Calculated properties

Compound & Space group & Case & experiment & Functional & Remark & Result \\
\hline
La$_{8}$GaAl$_{7}$O$_{24}$ & Pm$\bar{3}$m, cubic & - & - & DFT-HSE06 & - & net moment 0.0 μB/atom \\
HgGa$_{4}$Sb$_{4}$Te & R3m, rhombohedral & - & - & DFT-r2SCAN & - & density 6.05 g/cm³; energy above competing phases 7 meV/atom; cohesive energy 2.64 eV/atom \\
Cu$_{2}$InGaTe$_{4}$ & I$\bar{4}$, tetragonal & - & Cu2InGaTe4 (alloy, I-42d): band gap 1.27 eV (film, optical absorption) & DD-r2SCANH with spin-orbit coupling & - & calculated band gap 0.8 eV \\
Sc$_{5}$Cu$_{2}$(31$\bar{1}$) surface & C2/c, monoclinic & - & - & DFT-r2SCAN & perhaps lowered by a distortion & surface energy 1.4 J/m2 \\
MgMnB2O5 & P-1 & - & - & r2SCAN+U & - & shear modulus 52 GPa; Young's modulus 138 GPa \\
Ga4AsP3 & P-43m & (331) surface & - & DFT-r2SCAN & may be polar & surface energy 1.1 J/m2 \\
LiCaN & Pnma, orthorhombic & - & - & evGW0 from r2SCAN & - & least direct gap by evGW0 2.76 eV \\
Ba$_{2}$Sr$_{2}$As$_{2}$O & I4/mmm, tetragonal & - & - & the study of doping limits (r2SCAN+rVV10, against HSE06's band edges) & - & n-type doping limit below the conduction-band bottom -1.06 eV; p-type doping limit above the valence-band top -0.54 eV; lower doping limit -1.06 eV \\